At the PBE+D3 level, orthorhombic Br$_4$Cl$_2$Cs$_2$GeSn (space group Pmmm) shows a ΔH$_f$ of -1.47 eV atom⁻¹.

At the vdW-DF-cx level, tetragonal Re$_3$W$_4$ (space group I4mm) (remark: doubtful: it includes the strain energy of another functional's geometry) shows a ΔH$_f$ of 0.12 eV atom⁻¹.

According to DFT-PBE, In3Sn (space group I4/mmm) has a ΔH$_f$ of 0.01 eV atom⁻¹.

At the rVV10 level, WTi3Se5S3 (space group P3m1) shows a ΔH$_f$ of -0.95 eV atom⁻¹.

At the TPSS level, an isolated sheet of rhombohedral GeS$_2$Sb$_2$Te$_2$ (space group R3m) (1L nanosheet) (remark: doubtful: it includes the strain energy of another functional's geometry) shows a ΔH$_f$ of -0.10 eV atom⁻¹.

At the PET-MAD-S 1.6 (machine-learned potential) level, hexagonal BNb$_2$P (space group P6$_3$/mmc) shows a ΔH$_f$ of -0.97 eV atom⁻¹.

At the PW91 level, rhombohedral NaO$_3$Ta (space group R$\bar{3}$) shows a ΔH$_f$ of -2.68 eV atom⁻¹. In experiments on NaO3Ta (orthorhombic perovskite, Pnma), the formation enthalpy is -1378 kJ/mol (powder, 298 K, oxide melt solution calorimetry with thermochemical cycle).

According to PET-OMat-S (machine-learned potential), orthorhombic CoNiPt$_2$ (space group Cmmm) has a ΔH$_f$ of -0.10 eV atom⁻¹.